Simulation summary

- ε-FeSi-type NiSi: HSEsol atomic volume 10.9 Å³ per atom; vs observed: NiSi (Pnma): volume = 12.15 Å³/atom (diffraction)